compound  space group  case  measured  functional  result
(100) Rb2S3 surface  No. 36  t_film = 11.3 Å  -  PBE+D3(BJ)  ionization potential (IP) 4.0 eV
alpha-Sc  -  -  band gap = 0 eV (a metal, no gap)  DFT (r2SCAN)  computed band gap 0.0 eV
InGaSe2  No. 31  2D slab, 1 layer thick  -  PBE+D3(BJ)  mean nearest-neighbour distance 2.510 Å; out-of-plane distance between the outermost atoms 5.161 Å; a-axis length 3.880 Å; b 6.750 Å
Fe2NiO3  -  (001) film, about 13 Å thick, with Cu for the outermost Fe  -  DFT (PBEsol)  total magnetic moment per atom 1.1 μ_B/atom